| formula | space group | method | volume per atom [Å³ per atom] | lab value |
|---|---|---|---|---|
| CdSbS2Cl | Pnma | LDA | 22.3 | volume = 23.80 Å³/atom (293 K, diffraction) |
| Ga4TeSeS2 | Cm | rev-vdW-DF2 | 24.7 | - |
| Ca2MgNi3H9 (calcium magnesium nickel hydride) | P-3m1 | revPBE | 8.5 | - |
| Pd2GeSi | Pmn21 | PBEsol | 15.2 | - |